DFT results

Task: estimate the PBE result for HgSiAsBi (R3m, rhombohedral).
Answer: electronic density of states near the Fermi level (within about 0.2 eV) 0.583 states/eV per atom and mean carrier speed at the Fermi energy 3.328 10⁵ m/s

Task: estimate the LDA result for Au3Ag3Ga2 (P-6m2).
Answer: electronic density of states near the Fermi level (within about 0.2 eV) 0.359 states/eV per atom

Q: What does PBE give for NbW4 (R-3m)?
A: The electronic density of states near the Fermi level (within about 0.2 eV) is 0.406 states/eV per atom.

Task: estimate the r²SCAN result for IrCoPt2Si4 (Pm, monoclinic).
Answer: electronic density of states near the Fermi level (within about 0.2 eV) 0.170 states/eV per atom

Task: estimate the MS2 result for CoRh (P-6m2, hexagonal) ((0001)-plane biaxial strain: -1%).
Answer: electronic density of states near the Fermi level (within about 0.2 eV) 0.963 states/eV per atom, mean carrier speed at the Fermi energy 4.043 10⁵ m/s, spin polarization ratio near the Fermi energy -45.85 % and max. atomic spin moment ms 2.106 μ_B

Q: What does LDA give for LaTiO3 (P3m1) (on the lattice of LaYO3)?
A: The electronic density of states near the Fermi level (within about 0.2 eV) is 0.847 states/eV per atom, the spin polarization ratio near the Fermi energy is 72.71 % and the max. atomic spin moment ms is 0.661 μ_B.
Experiment gives unstrained LaTiO3 (orthorhombically distorted perovskite, Pnma) an ordered moment of 0.46 μB (for Ti, neutron scattering).

Q: What does WC give for NiCoSi2As2 (R3m, rhombohedral)?
A: The electronic density of states near the Fermi level (within about 0.2 eV) is 0.449 states/eV per atom.

Q: What does PBE give for dhcp Pd (P63/mmc)?
A: The electronic density of states near the Fermi level (within about 0.2 eV) is 2.154 states/eV per atom and the mean carrier speed at the Fermi energy is 2.373 10⁵ m/s.